Computed values

## RhNi2Pt2 in C2/m
DFT (PBEsol) results
mean atomic volume: 13.0 Å3/atom

## YSc$_{4}$Ir$_{5}$ in P4/mmm
MACE-MPA-0 (machine-learned potential) results
mean atomic volume: 17.5 Å3/atom

## InGaAlTe$_{3}$ in Cm
r²SCAN+D3(BJ) results
mean atomic volume: 32.5 Å3/atom

## Sr$_{2}$LuFeO$_{6}$ in Fm-3m, biaxial ε$_{∥}$ = -2%, (001) plane
MACE-MPA-0 (machine-learned potential) results
remark: not the ground state
mean atomic volume: 12.9 Å3/atom

## Rb$_{8}$AgAuBr$_{6}$ in Immm
r2SCAN meta-GGA results
mean atomic volume: 42.3 Å3/atom

## Ag$_{3}$CuBr$_{8}$ in R-3m, under an applied pressure of 1 GPa
MACE-MPA-0 (machine-learned potential) results
mean atomic volume: 25.6 Å3/atom

## Cu$_{5}$Ni$_{3}$ in Cmmm
EAM (force field) results
mean atomic volume: 11.5 Å3/atom

## NaBrF$_{2}$ in R-3m
DFT-LDA results
mean atomic volume: 16.6 Å3/atom

## CrB$_{2}$ in R-3m
PET-OMat-S (machine-learned potential) results
mean atomic volume: 7.9 Å3/atom
lab value: CrB2 (P6/mmm): volume = 7.82 Å³/atom (diffraction)

## NbNi$_{2}$Al$_{8}$ in Immm, biaxial ε$_{∥}$ = +1.5%, (100) plane
PET-OMAD-S (machine-learned potential) results
mean atomic volume: 15.0 Å3/atom

## Ti$_{3}$AuIn$_{2}$ in P4/mmm, biaxial ε$_{∥}$ = +3%, (001) plane
r2SCAN meta-GGA results
mean atomic volume: 18.7 Å3/atom

## As$_{2}$O$_{3}$ in R3m
rVV10 results
remark: doubtful: it relaxed to a cell whose proportions differ from the given one's by over 8%
mean atomic volume: 18.0 Å3/atom
lab value: As2O3 (P21/c): volume = 16.34 Å³/atom (298 K, diffraction)

## NaBe$_{2}$Zn$_{2}$P$_{3}$ in R-3m, ordering with R-3m symmetry, 100% of pairs unlike
PET-OMat-S+D3(BJ) (machine-learned potential) results
mean atomic volume: 16.0 Å3/atom

## AuNiF$_{6}$ in P-3
PET-OMat-S (machine-learned potential) results
mean atomic volume: 14.2 Å3/atom

## Cu$_{3}$AsS$_{4}$ in I-42m
DFT (PBEsol) results
mean atomic volume: 17.8 Å3/atom
lab value: Cu3AsS4 (Pmn21): volume = 18.27 Å³/atom (diffraction)

## CsRbNaYCl$_{6}$ in F-43m
optB88-vdW results
mean atomic volume: 30.3 Å3/atom

## KCaTi$_{2}$O$_{6}$ in P4/mmm
r2SCAN meta-GGA results
mean atomic volume: 11.8 Å3/atom

## B1-MoN in Fm-3m
SevenNet-0 (machine-learned potential) results
mean atomic volume: 10.3 Å3/atom
lab value: MoN (P63mc): volume = 10.01 Å³/atom (diffraction)

## Ge3SiC6 in R3m
rev-vdW-DF2 results
mean atomic volume: 10.9 Å3/atom

## ramsdellite TiO$_{2}$ in Pnma, biaxial ε$_{∥}$ = +2%, (100) plane
DFT (PBEsol) results
mean atomic volume: 11.6 Å3/atom
lab value: unstrained TiO2 (Pnma): volume = 11.43 Å³/atom (diffraction)

## C$_{10}$H$_{10}$F$_{6}$ClN$_{2}$P in C2/m
HSE06+D3 results
mean atomic volume: 11.7 Å3/atom

## Ba$_{6}$Sr$_{5}$CaMg$_{4}$ in C2/m, biaxial ε$_{∥}$ = -1%, (010) plane
r2SCAN meta-GGA results
mean atomic volume: 49.0 Å3/atom

## C$_{13}$H$_{17}$I$_{2}$N$_{5}$O$_{2}$Pt in P-1
rVV10 results
mean atomic volume: 12.0 Å3/atom

## Cd$_{3}$Mg$_{2}$Se$_{3}$Te$_{2}$ in R3m, under an applied pressure of 4 GPa
SevenNet-0 (machine-learned potential) results
mean atomic volume: 23.2 Å3/atom

## C$_{7}$H$_{9}$NO$_{2}$S in P1
r²SCAN+rVV10 results
mean atomic volume: 9.4 Å3/atom
lab value: volume = 10.14 Å³/atom (295 K, diffraction)

## Zr$_{4}$ZnC$_{2}$Bi in P-6m2
DFT (PBEsol) results
mean atomic volume: 17.4 Å3/atom

## C2As4O4Se3 in C2/c
HSE06+D3 results
mean atomic volume: 21.8 Å3/atom

## Hg$_{2}$Zn$_{5}$Se$_{7}$ in I-4m2
DFT (PBEsol) results
mean atomic volume: 24.1 Å3/atom

## Ti6IrBi in Pm-3, no. 200
HISS results
mean atomic volume: 16.7 Å3/atom

## ZrMoCN in R3m, under an applied pressure of 3 GPa
DFT (PBEsol) results
mean atomic volume: 11.0 Å3/atom

## BiS2 in C2/c
r2SCAN meta-GGA results
mean atomic volume: 25.3 Å3/atom

## VB$_{4}$ in Immm
PET-OMat-S (machine-learned potential) results
mean atomic volume: 7.9 Å3/atom